DFT results

We ran GGA-PBE on the (10-10) surface of CrMn₃Te₄ (P-3m1, trigonal) (3.6 Å thick film) (remark: not the ground state; doubtful: it includes the strain energy of another functional's geometry) and found that its surface formation energy is 0.37 J m-2.

When a sheet of HfSSe (C2/m) (1 layer) is calculated with MACE-MPA-0+D3(BJ) (machine-learned potential), the cleaving energy is 0.43 J m-2.

We ran HSE06 on Oᵢ× in epsilon-indium monoselenide (supercell of 32 atoms) and found that its computed widest gap in the density of states around EF is 1.169 eV and its computed E_gap (HOMO-LUMO) is 1.169 eV. In experiments on undoped InSe (P-6m2), the band gap is 1.31 eV (4 K, near-band-edge photoluminescence peak).

When CdI2-type magnesium bromide is calculated with r2SCAN+D3(BJ) (remark: doubtful: it includes the strain energy of another functional's geometry), the ΔHf is -1.91 eV atom⁻¹. Experimentally, it has a formation enthalpy of -524.3 kJ/mol (hexagonal, 298 K).

We ran GGA-PBE on the (11-20) surface of CdZn₂O₃ (P3m1, trigonal) (6.7 Å thick film) and found that its surface formation energy is 0.66 J m-2.

We ran GGA-PBE on Ca_Ba in BaPt₂S₃ (P4₁2₁2, tetragonal) (substituted fraction x = 1/4) and found that its computed widest gap in the density of states around EF is 1.032 eV and its computed E_gap (HOMO-LUMO) is 1.032 eV.

When the (010) surface of YScInN3 (Imm2) (4.7 Å film) is calculated with GGA-PBE, the surface formation energy is 0.83 J m-2.

We ran PBE+D3(BJ) on the (110) surface of copper(II) telluride (Fm-3m, cubic) (7.6 Å thick film) and found that its surface formation energy is 0.93 J m-2.